Relaxed structures from a DFT study of Ag on Si's site in HfSiO4 (I41/amd)

They can include metastable forms and reference structures, such as a clean host or a free molecule. Learned potentials proposed many of the starting structures, and made any amorphous part.

A periodic cell (AgHf16O64Si15, charge +1), relaxed in DD-RSH-CAM with forces of up to 0.15 eV/Å left:
96
Lattice="6.5812 -6.5812 5.9708 6.5812 6.5812 5.9708 -6.5812 -6.5812 5.9708" pbc="T T T"
O -1.189 -1.64 2.631
O 1.18 -1.586 2.622
Si -0.001 -1.64 3.737
O 1.397 1.374 3.709
Hf 3.364 1.589 3.873
O 3.279 -2.879 4.131
O 3.338 -0.487 4.156
O 0.018 -2.874 4.774
O -0.05 -0.485 4.86
Hf 0.02 -4.937 5.212
Si 3.27 -1.685 5.22
O 4.494 -5.031 5.585
O -2.102 -4.93 5.639
O 2.094 -4.928 5.631
O -4.554 -4.995 5.677
O 4.56 1.627 5.693
O 2.151 1.651 5.839
O 2.074 -1.669 6.311
O 4.474 -1.632 6.275
Hf 6.545 -1.602 6.575
Si -3.302 -4.98 6.713
Si 3.314 -4.962 6.698
O 6.381 -3.598 6.681
Hf -0.005 -1.649 6.735
Hf 6.577 4.766 6.732
Si 3.389 1.635 6.814
O -0.007 -6.114 7.084
O -0.01 -3.711 7.127
O 6.601 0.437 7.116
O 6.598 2.813 7.14
O -3.276 -6.173 7.785
O 3.226 -6.157 7.783
O -3.386 -3.756 7.784
O 3.337 -3.762 7.785
O 3.382 0.423 7.862
O 3.41 2.85 7.858
Ag 7.463 -4.251 8.12
Hf -3.281 -8.234 8.189
Hf 3.283 -8.228 8.2
O 5.732 -5.587 8.179
Si -0.016 -4.927 8.176
Hf 3.298 -1.666 8.215
Si 6.596 1.597 8.22
O -1.209 -8.132 8.523
O 1.213 -8.114 8.526
O 7.779 -1.753 8.589
O 5.368 -1.659 8.593
O -1.198 -1.587 8.673
O 1.201 -1.592 8.673
O 5.32 -5.189 9.319
O -1.192 -4.927 9.271
O 1.182 -4.926 9.262
O 5.406 1.617 9.301
O 7.805 1.614 9.273
Si 0.001 -8.11 9.568
Hf 3.183 -4.959 9.699
Si 6.566 -1.683 9.662
Hf 3.32 1.625 9.729
Hf 9.865 1.622 9.682
Si 0.004 -1.569 9.76
O 3.272 -9.445 10.128
O 3.284 -7.038 10.115
O 3.267 -2.875 10.101
O 9.917 -2.877 10.119
O 3.281 -0.458 10.137
O 9.846 -0.468 10.093
O 0.016 -9.357 10.529
O -0.009 -6.964 10.708
O 6.563 -2.915 10.708
O 6.601 -0.475 10.739
O 0.001 -2.834 10.788
O 0 -0.407 10.924
Hf -0.036 -11.353 11.02
Si 3.287 -8.241 11.196
Hf 0.022 -4.93 11.172
Si 3.273 -1.675 11.185
Si 9.886 -1.666 11.18
Hf 6.694 -4.982 11.257
O 2.088 -4.942 11.602
O 4.508 -4.939 11.558
O 2.072 -8.216 12.247
O 4.488 -1.681 12.234
O 8.679 -1.694 12.24
O 4.485 -8.263 12.291
O 2.068 -1.678 12.27
O 11.091 -1.643 12.268
Hf 6.581 -1.632 12.615
Si 3.327 -4.941 12.658
O 6.6 -6.137 13.108
O 6.604 -3.702 13.087
O 3.307 -6.15 13.735
O 3.297 -3.743 13.739
Si 6.609 -4.908 14.142
Hf 3.306 -8.218 14.175
O 5.384 -4.915 15.192
O 7.814 -4.917 15.212

A periodic cell (AgHf16O64Si15, charge +1, net moment 2 μB), relaxed in HSE06 with forces of up to 0.12 eV/Å left:
96
Lattice="6.5812 -6.5812 5.9708 6.5812 6.5812 5.9708 -6.5812 -6.5812 5.9708" pbc="T T T"
O -1.198 -1.642 2.633
O 1.186 -1.574 2.625
Si -0.003 -1.638 3.742
O 1.392 1.326 3.694
Hf 3.36 1.59 3.864
O 3.279 -2.888 4.13
O 3.344 -0.481 4.154
O 0.021 -2.88 4.779
O -0.067 -0.476 4.866
Hf 0.019 -4.939 5.21
Si 3.269 -1.686 5.22
O 4.499 -5.046 5.581
O -2.089 -4.93 5.636
O 2.087 -4.925 5.628
O -4.556 -4.995 5.672
O 4.563 1.629 5.684
O 2.137 1.655 5.829
O 2.064 -1.669 6.313
O 4.479 -1.63 6.28
Hf 6.545 -1.605 6.585
Si -3.296 -4.979 6.713
Si 3.314 -4.964 6.696
O 6.34 -3.606 6.698
Hf -0.007 -1.646 6.739
Hf 6.575 4.786 6.744
Si 3.386 1.636 6.808
O -0.006 -6.124 7.082
O -0.009 -3.704 7.127
O 6.6 0.432 7.115
O 6.598 2.827 7.139
O -3.27 -6.178 7.79
O 3.22 -6.165 7.784
O 3.345 -3.756 7.787
O -3.36 -3.744 7.786
O 3.382 0.416 7.858
O 3.41 2.859 7.854
O 5.746 -5.612 8.145
Ag 7.48 -4.273 8.1
Hf -3.28 -8.236 8.194
Hf 3.281 -8.231 8.202
Si -0.017 -4.928 8.176
Hf 3.296 -1.665 8.212
Si 6.595 1.602 8.219
O -1.216 -8.129 8.527
O 1.221 -8.113 8.531
O 5.362 -1.659 8.589
O 7.788 -1.743 8.585
O -1.205 -1.578 8.677
O 1.209 -1.583 8.676
O 5.324 -5.211 9.29
O -1.199 -4.926 9.273
O 1.187 -4.924 9.266
O 5.396 1.62 9.302
O 7.813 1.619 9.273
Si 0.001 -8.109 9.577
Hf 3.185 -4.959 9.693
Si 6.567 -1.684 9.661
Hf 3.32 1.626 9.727
Hf 9.867 1.621 9.679
Si 0.005 -1.559 9.768
O 3.27 -9.453 10.126
O 3.289 -7.03 10.114
O 3.269 -2.882 10.099
O 9.913 -2.885 10.117
O 9.84 -0.46 10.091
O 3.282 -0.45 10.135
O 0.016 -9.366 10.54
O -0.008 -6.958 10.72
O 6.56 -2.925 10.707
O 6.602 -0.467 10.74
O 0.001 -2.833 10.794
O 0.002 -0.391 10.941
Hf -0.038 -11.359 11.032
Si 3.288 -8.241 11.197
Hf 0.022 -4.922 11.175
Si 3.272 -1.674 11.187
Si 9.884 -1.665 11.181
Hf 6.691 -4.982 11.25
O 4.521 -4.937 11.544
O 2.084 -4.94 11.599
O 2.063 -8.22 12.25
O 4.496 -1.683 12.237
O 8.669 -1.699 12.243
O 4.492 -8.266 12.295
O 2.061 -1.669 12.276
O 11.096 -1.632 12.271
Hf 6.58 -1.632 12.618
Si 3.334 -4.94 12.652
O 6.596 -6.142 13.109
O 6.6 -3.693 13.089
O 3.312 -6.157 13.732
O 3.303 -3.734 13.736
Si 6.609 -4.907 14.146
Hf 3.307 -8.218 14.176
O 5.375 -4.921 15.197
O 7.823 -4.92 15.216

A periodic cell (AgHf16O64Si15, charge +1), relaxed in HSE06 with forces of up to 0.32 eV/Å left:
96
Lattice="6.5812 -6.5812 5.9708 6.5812 6.5812 5.9708 -6.5812 -6.5812 5.9708" pbc="T T T"
O -1.206 -1.664 2.637
O 1.183 -1.572 2.624
Si -0.008 -1.637 3.738
O 1.409 1.356 3.68
Hf 3.386 1.585 3.873
O 3.278 -2.887 4.133
O 3.344 -0.482 4.158
O 0.021 -2.883 4.775
O -0.043 -0.494 4.878
Hf 0.022 -4.935 5.22
Si 3.275 -1.688 5.225
O -4.559 -5.05 5.639
O 4.521 -5.02 5.579
O 2.104 -4.934 5.639
O -2.098 -4.892 5.658
O 4.567 1.628 5.686
O 2.134 1.636 5.796
O 2.073 -1.675 6.318
O 4.491 -1.644 6.279
Hf 6.551 -1.575 6.596
Si -3.325 -4.996 6.702
Si 3.341 -4.959 6.699
O 6.489 -3.602 6.673
Hf -0.004 -1.65 6.736
Hf 6.569 4.795 6.747
Si 3.371 1.632 6.795
O -0.001 -6.125 7.082
O 0.012 -3.706 7.123
O 6.608 0.446 7.119
O 6.601 2.834 7.141
O -3.254 -6.175 7.794
O 3.29 -6.164 7.784
O -3.587 -3.769 7.783
O 3.356 -3.75 7.783
O 3.374 0.414 7.849
O 3.392 2.854 7.843
Ag 7.425 -4.397 8.085
Hf -3.282 -8.238 8.194
Hf 3.28 -8.231 8.203
O 5.912 -5.551 8.235
Si 0.011 -4.928 8.175
Hf 3.292 -1.668 8.216
Si 6.592 1.615 8.226
O -1.22 -8.125 8.523
O 1.216 -8.113 8.534
O 5.364 -1.658 8.58
O 7.778 -1.741 8.578
O -1.216 -1.594 8.672
O 1.202 -1.579 8.672
O -1.193 -4.897 9.254
O 1.213 -4.935 9.26
O 5.39 1.623 9.305
O 7.806 1.625 9.286
O 5.341 -5.143 9.415
Si -0.007 -8.108 9.577
Hf 3.255 -4.957 9.693
Si 6.564 -1.68 9.66
Hf 3.314 1.625 9.715
Hf 9.863 1.625 9.688
Si -0.004 -1.566 9.761
O 3.249 -9.459 10.126
O 3.292 -7.038 10.115
O 3.257 -2.875 10.098
O 9.92 -2.884 10.105
O 9.838 -0.461 10.093
O 3.297 -0.447 10.132
O -0.013 -9.367 10.538
O -0.018 -6.952 10.717
O 6.572 -2.913 10.709
O 6.594 -0.462 10.739
O 0.002 -2.832 10.793
O -0.011 -0.393 10.926
Hf -0.029 -11.373 10.991
Si 3.281 -8.246 11.194
Hf 6.635 -4.991 11.237
Hf 0.041 -4.914 11.167
Si 3.269 -1.671 11.186
Si 9.885 -1.67 11.178
O 2.081 -4.937 11.599
O 4.507 -4.926 11.591
O 2.058 -8.192 12.245
O 4.491 -1.688 12.238
O 8.672 -1.696 12.242
O 4.477 -8.301 12.304
O 2.058 -1.655 12.276
O 11.097 -1.639 12.266
Hf 6.581 -1.637 12.614
Si 3.305 -4.937 12.67
O 6.578 -6.149 13.098
O 6.592 -3.695 13.076
O 3.287 -6.157 13.744
O 3.273 -3.733 13.753
Si 6.598 -4.91 14.125
Hf 3.288 -8.209 14.174
O 5.366 -4.923 15.179
O 7.813 -4.923 15.194

A periodic cell (AgHf16O64Si15, charge +1), relaxed in r2SCAN with forces of up to 0.44 eV/Å left:
96
Lattice="6.5812 -6.5812 5.9708 6.5812 6.5812 5.9708 -6.5812 -6.5812 5.9708" pbc="T T T"
O -1.21 -1.668 2.634
O 1.189 -1.574 2.622
Si -0.008 -1.639 3.738
O 1.409 1.344 3.692
Hf 3.38 1.584 3.87
O 3.277 -2.89 4.13
O 3.35 -0.478 4.157
O 0.023 -2.889 4.777
O -0.051 -0.492 4.88
Hf 0.023 -4.937 5.217
Si 3.275 -1.688 5.225
O -4.557 -5.046 5.631
O 4.522 -5.018 5.577
O 2.099 -4.935 5.636
O -2.087 -4.892 5.655
O 4.568 1.629 5.679
O 2.125 1.637 5.8
O 2.068 -1.672 6.321
O 4.493 -1.643 6.282
Hf 6.549 -1.579 6.603
Si -3.32 -4.995 6.698
Si 3.34 -4.959 6.701
O 6.475 -3.59 6.662
Hf -0.004 -1.648 6.733
Hf 6.57 4.793 6.75
Si 3.372 1.632 6.793
O 0.002 -6.129 7.079
O 0.013 -3.7 7.12
O 6.605 0.442 7.117
O 6.601 2.835 7.138
O -3.248 -6.179 7.793
O 3.283 -6.169 7.787
O -3.56 -3.759 7.78
O 3.35 -3.746 7.787
O 3.391 2.857 7.845
O 3.374 0.412 7.851
Ag 7.438 -4.388 8.071
Hf -3.281 -8.233 8.194
Hf 3.282 -8.23 8.201
O 5.885 -5.573 8.221
Si 0.009 -4.927 8.174
Hf 3.295 -1.667 8.216
Si 6.593 1.613 8.227
O -1.221 -8.123 8.52
O 1.22 -8.116 8.534
O 5.36 -1.657 8.583
O 7.786 -1.728 8.579
O -1.218 -1.595 8.668
O 1.206 -1.579 8.67
O -1.198 -4.9 9.256
O 1.211 -4.936 9.265
O 5.386 1.626 9.307
O 7.813 1.624 9.287
O 5.326 -5.146 9.419
Si -0.008 -8.107 9.579
Hf 3.243 -4.956 9.69
Si 6.567 -1.681 9.662
Hf 3.315 1.624 9.719
Hf 9.864 1.625 9.688
Si -0.004 -1.566 9.762
O 3.251 -9.462 10.123
O 3.293 -7.032 10.111
O 3.257 -2.879 10.097
O 9.921 -2.889 10.104
O 9.841 -0.455 10.091
O 3.299 -0.443 10.129
O -0.021 -9.374 10.535
O -0.018 -6.949 10.723
O 6.574 -2.922 10.711
O 6.595 -0.458 10.742
O 0.003 -2.837 10.796
O -0.01 -0.39 10.932
Hf -0.026 -11.373 11.008
Si 3.281 -8.245 11.193
Hf 6.639 -4.993 11.231
Hf 0.038 -4.915 11.169
Si 3.271 -1.67 11.185
Si 9.885 -1.67 11.178
O 2.076 -4.936 11.598
O 4.51 -4.926 11.586
O 2.053 -8.185 12.244
O 4.497 -1.689 12.24
O 8.668 -1.695 12.245
O 4.481 -8.298 12.306
O 2.056 -1.658 12.278
O 11.101 -1.643 12.269
Hf 6.581 -1.637 12.611
Si 3.305 -4.935 12.67
O 6.577 -6.15 13.095
O 6.589 -3.692 13.077
O 3.289 -6.159 13.746
O 3.277 -3.726 13.754
Si 6.597 -4.911 14.129
Hf 3.287 -8.206 14.175
O 5.364 -4.926 15.189
O 7.817 -4.923 15.2

A periodic cell (AgHf16O64Si15, atomic moments summing to 0.9 μB), relaxed in r2SCAN with forces of up to 0.11 eV/Å left:
96
Lattice="6.5812 -6.5812 5.9708 6.5812 6.5812 5.9708 -6.5812 -6.5812 5.9708" pbc="T T T"
O -1.204 -1.595 2.643
O 1.219 -1.603 2.681
Si -0.01 -1.625 3.749
O 1.329 1.298 3.673
Hf 3.357 1.619 3.803
O 3.354 -0.446 4.148
O 3.292 -2.873 4.16
O -0.01 -2.874 4.797
O -0.091 -0.474 4.891
Hf -0.004 -4.933 5.228
Si 3.28 -1.649 5.229
O 4.455 -5.021 5.566
O -4.518 -4.883 5.627
O -2.084 -4.915 5.667
O 2.055 -4.939 5.66
O 4.544 1.644 5.667
O 2.106 1.672 5.758
O 2.056 -1.638 6.297
O 4.482 -1.575 6.309
Si -3.319 -4.948 6.723
Si 3.304 -4.939 6.708
Hf -0.018 -1.659 6.72
Hf 6.548 -1.572 6.654
Hf 6.585 4.96 6.732
O 6.227 -3.6 6.784
Si 3.346 1.656 6.774
O 6.667 -6.118 6.924
O -0.001 -6.146 7.117
O -0.002 -3.718 7.126
O 6.589 0.461 7.144
O 6.589 2.888 7.151
O -3.293 -6.167 7.793
O 3.333 -6.133 7.814
O -3.428 -3.756 7.839
O 3.325 -3.71 7.776
O 3.33 0.438 7.843
O 3.359 2.882 7.833
Hf -3.29 -8.228 8.214
Hf 3.302 -8.208 8.214
Si 0.019 -4.934 8.199
Ag 6.933 -4.577 8.214
Hf 3.283 -1.638 8.214
Si 6.576 1.672 8.228
O -1.214 -8.18 8.585
O 1.23 -8.15 8.595
O 7.755 -1.776 8.589
O -1.237 -1.678 8.631
O 1.205 -1.658 8.617
O 5.343 -1.641 8.635
O -1.191 -4.922 9.283
O 1.235 -4.922 9.277
O 7.792 1.65 9.303
O 5.364 1.651 9.31
O 5.392 -4.843 9.504
Si 0.004 -8.164 9.654
Hf 3.308 -4.926 9.696
Si -0.008 -1.655 9.697
Si 6.562 -1.667 9.704
Hf 9.852 1.634 9.708
Hf 3.291 1.66 9.728
O 3.291 -9.42 10.113
O 3.298 -6.993 10.135
O 3.266 -2.855 10.109
O 9.875 -2.883 10.134
O 9.821 -0.46 10.089
O 3.269 -0.419 10.14
O 0.02 -9.405 10.67
O -0.01 -0.424 10.746
O -0.009 -6.966 10.761
O 0.005 -2.857 10.791
O 6.628 -2.865 10.8
O 6.595 -0.432 10.761
Hf -0.041 -11.492 11.12
Si 3.276 -8.218 11.202
Hf 0.027 -4.902 11.199
Si 9.874 -1.654 11.197
Si 3.28 -1.649 11.199
Hf 6.599 -4.97 11.278
O 2.073 -4.923 11.607
O 4.506 -4.938 11.653
O 4.47 -8.27 12.31
O 2.046 -8.216 12.264
O 2.074 -1.664 12.29
O 4.511 -1.66 12.258
O 8.671 -1.639 12.286
O 11.099 -1.632 12.264
Si 3.274 -4.936 12.702
Hf 6.589 -1.639 12.671
O 6.574 -6.163 13.136
O 6.586 -3.7 13.127
O 3.251 -6.166 13.768
O 3.271 -3.724 13.783
Hf 3.275 -8.236 14.184
Si 6.585 -4.925 14.185
O 5.348 -4.936 15.233
O 7.81 -4.925 15.243
